First-principles data

Within HSE06+D3, BaAg2Te2 (Pnma, No. 62) is found to have a ΔEf of -0.9 eV atom⁻¹.

Within DFT-r2SCAN, Hf2Co3Ni (R-3m, No. 166) is found to have a ΔEf of -0.3 eV atom⁻¹.

TmTh2Pt2AgSn3 (Imm2, No. 44) was studied in r2SCAN+rVV10, where its ΔEf equals -1.0 eV atom⁻¹.

Within r2SCAN+rVV10, PbSbSeSF (C2/m, No. 12) is found to have a ΔEf of -1.0 eV atom⁻¹.

Within r2SCAN+rVV10, OsTeSe (P21/c) is found to have a ΔEf of -0.1 eV atom⁻¹.

Within r2SCAN+rVV10, Bi3SbS6 (Pc, No. 7) is found to have a ΔEf of -0.3 eV atom⁻¹.

KYSnS4 (P21/c) was studied in HSEsol, where its ΔEf equals -1.4 eV atom⁻¹.

Ti3N3F2 (I4/mmm) was studied in DFT-r2SCAN, where its ΔEf equals -2.4 eV atom⁻¹.

Within r2SCAN+rVV10, 1T-germanium(IV) sulfide is found to have a ΔEf of -0.3 eV atom⁻¹. Measurements on GeS2 (P21/c) find a formation enthalpy of -125 kJ/mol (at 298 K, by fluorine bomb calorimetry).

Within DFT-r2SCAN, Hf2Zr2CuAu (Cmmm, No. 65) is found to have a ΔEf of -0.3 eV atom⁻¹.

Within r2SCAN+rVV10, InGa2Al2Sb5 (C2, No. 5) is found to have a ΔEf of -0.2 eV atom⁻¹.

Within DFT-r2SCAN, CsYZnTe3 (Cmcm) is found to have a ΔEf of -1.3 eV atom⁻¹.

Within optB86b-vdW, orthorhombic germanium monosulfide is found to have a ΔEf of -0.3 eV atom⁻¹. As measured, it has a formation enthalpy of -69 kJ/mol (orthorhombic).

Within DFT-HSE06, Al4GeSiAs4 (P3m1, No. 156) is found to have a ΔEf of -0.5 eV atom⁻¹.

Ta8WOsSb2 (P4mm, No. 99) was studied in r2SCAN+rVV10, where its ΔEf equals -0.1 eV atom⁻¹.

Si6As8Se3 (P31m) was studied in r2SCAN+D4, where its ΔEf equals -0.1 eV atom⁻¹.

Within DFT-r2SCAN, Lu2NiB3C3Bi (R3, No. 146) is found to have a ΔEf of -0.4 eV atom⁻¹.

Within r2SCAN+rVV10, Mo16S31 (R3m, No. 160) is found to have a ΔEf of -0.9 eV atom⁻¹.

FeGaN2 (I-42d) was studied in r2SCAN+rVV10, where its ΔEf equals -0.4 eV atom⁻¹.

Al4Ge3O12 (Pnma, No. 62) was studied in DFT-HSE06, where its ΔEf equals -2.4 eV atom⁻¹.

Cs2LiScF6 (Fm-3m, No. 225) was studied in DFT-r2SCAN, where its ΔEf equals -3.6 eV atom⁻¹.

Within DFT-r2SCAN, NaTlGa2Te4 (P4/mcc, No. 124) is found to have a ΔEf of -0.6 eV atom⁻¹.

Within DFT-r2SCAN, Y3Se4 (Cmmm, No. 65) is found to have a ΔEf of -2.2 eV atom⁻¹.

Within DFT-r2SCAN, BiTa7O19 (P-6c2, No. 188) is found to have a ΔEf of -3.0 eV atom⁻¹.